Simulation summary

Q: What does vdW-DF3-opt2 give for RbBrF2 in P6_3/mmc, no. 194 (+0.75% shear strain between [0001] and [1-100])?
A: The calculated band-gap energy is 2.62 eV.

Q: What does DD-RSH-CAM+SOC give for Ba2Cu2Cd2S5 in C2/m?
A: The calculated band-gap energy is 2.71 eV.
Measurements on Ba2Cu2Cd2S5 (C2/m) find a band gap of 2.21 eV (UV-vis diffuse reflectance).

Task: estimate the DFT (r2SCAN) result for the lithium lanthanum arsenide Li3LaAs2 in P-3m1, no. 164.
Answer: calculated band-gap energy 0.81 eV

Q: What does hybrid DFT (HSE06) give for the magnesium cadmium sulfide Mg2Cd3S5 in R3m, no. 160?
A: The calculated band-gap energy is 2.72 eV.

Q: What does GW (G₀W₀@r²SCAN) give for Sn2ClF5 in I4mm (on the lattice of Pb2ClF5)?
A: The calculated band-gap energy is 5.41 eV.

Task: estimate the rVV10+SOC result for LuGeTe3 in P-31m, no. 162.
Answer: calculated band-gap energy 0.21 eV

Q: What does hybrid DFT (HSE06) give for C49 hafnium digermanide (+1.5% biaxial strain in the (001) plane)?
A: The calculated band-gap energy is 0.00 eV.
In experiments on unstrained HfGe2 (Cmcm), the band gap is 0 eV (a metal, no gap).

Q: What does hybrid DFT (HSE06) give for the rubidium potassium gold phosphide RbKAu4P2 in I-4, no. 82?
A: The calculated band-gap energy is 1.15 eV.

Task: estimate the DD-RSH-CAM result for Sc2SiGeS6 in R3, no. 146 (on the lattice of Sc2SiGeSe6).
Answer: calculated band-gap energy 2.66 eV

Task: estimate the optB88-vdW result for NaGe2H3O5 in P1.
Answer: calculated band-gap energy 1.76 eV

Task: estimate the GLLB-SC result for the indium gallium aluminum phosphide InGaAl4P6 in P3m1, no. 156 (-3% biaxial strain in the (0001) plane, other dimensions held).
Answer: calculated band-gap energy 1.53 eV

Task: estimate the EV93 result for AgCuCdSnTe4 in I-4, no. 82 (on the lattice of AgCuZnSnTe4).
Answer: calculated band-gap energy 0.28 eV

Task: estimate the B1WC result for beta-cristobalite AlPO4 in F-43m.
Answer: calculated band-gap energy 7.19 eV
When AlPO4 (phase not stated) is measured, the optical gap is 8.1 eV.

Q: What does rVV10 give for BiSbAlS4Br in Cm?
A: The calculated band-gap energy is 1.51 eV.

Task: estimate the hybrid DFT (HSE06) result for LaPdPb2Si in I4mm (on the lattice of LaPdGe2Si).
Answer: calculated band-gap energy 0.00 eV

Q: What does hybrid DFT (HSE06) give for V3Mo5 in P4/mmm?
A: The calculated band-gap energy is 0.00 eV.

Task: estimate the SOGGA result for chalcopyrite silver aluminum sulfide in I-42d, no. 122.
Answer: calculated band-gap energy 1.83 eV
In the lab, it shows a band gap of 3.13 eV (chalcopyrite).

Q: What does r²SCAN+rVV10+SOC give for the silver copper aluminum telluride AgCuAl2Te4 in I-4, no. 82 (+1% biaxial strain in the (100) plane)?
A: The calculated band-gap energy is 1.40 eV.

Q: What does GW (G₀W₀@r²SCAN) give for perovskite potassium zinc fluoride in Pm-3m, no. 221 (-1.5% biaxial strain in the (001) plane)?
A: The calculated band-gap energy is 7.92 eV.

Q: What does hybrid DFT (HSE06) give for the Nb-Pt-Cu compound NbPtCu4 in F-43m, no. 216 (+1.6% biaxial strain in the (110) plane, other dimensions held)?
A: The calculated band-gap energy is 0.00 eV.

Q: What does hybrid DFT (HSE06) give for Al3NPAs in P3m1, no. 156?
A: The calculated band-gap energy is 0.19 eV.

Task: estimate the hybrid DFT (HSE06) result for rutile GeO2 in P42/mnm (+2% uniaxial strain along [001]).
Answer: calculated band-gap energy 3.46 eV
When unstrained GeO2 (rutile, P42/mnm) is measured, the band gap is 4.68 eV (10 K, optical absorption).

Q: What does GW (G₀W₀@HSE06) give for the silver zinc tin telluride Ag2ZnSnTe4 in I-4, no. 82 (+2.25% biaxial strain in the (001) plane)?
A: The calculated band-gap energy is 0.93 eV.

Task: estimate the hybrid DFT (HSE06) result for the Ti-Mn-Ga compound TiMnGa in I4mm, no. 107 (on the lattice of VMnGa) (remark: doubtful: the gap is so narrow that the bands may be crossed or inverted).
Answer: calculated band-gap energy 0.09 eV

Q: What does hybrid DFT (HSE06) give for KSbSe2 in C2/c, no. 15?
A: The calculated band-gap energy is 1.89 eV.

Task: estimate the evGW@r²SCAN result for MgSiO3 post-perovskite in Cmcm.
Answer: calculated band-gap energy 8.68 eV
When MgSiO3 (enstatite, Pbca) is measured, the band gap is 8.8 eV (300 K, normal-incidence specular reflectance).

Q: What does r²SCAN+SOC give for LaYPt2 in Amm2 (+0.8% biaxial strain in the (001) plane)?
A: The calculated band-gap energy is 0.00 eV.

Q: What does HSE12 give for Ti10CdIn in C2/m (-2% uniaxial strain along [100])?
A: The calculated band-gap energy is 0.00 eV.

Task: estimate the HISS result for La4Ru4Si3Ge in I4mm.
Answer: calculated band-gap energy 0.00 eV

Task: estimate the hybrid DFT (HSE06) result for the magnesium cadmium mercury selenide MgCd2HgSe4 in P3m1, no. 156.
Answer: calculated band-gap energy 1.18 eV

Task: estimate the DFT (r2SCAN) result for the Mo-Al-Rh compound Mo2AlRh in Cmmm, no. 65.
Answer: calculated band-gap energy 0.00 eV

Task: estimate the mBEEF result for the lithium nickel silicide Li2Ni3Si in R-3m, no. 166.
Answer: calculated band-gap energy 0.00 eV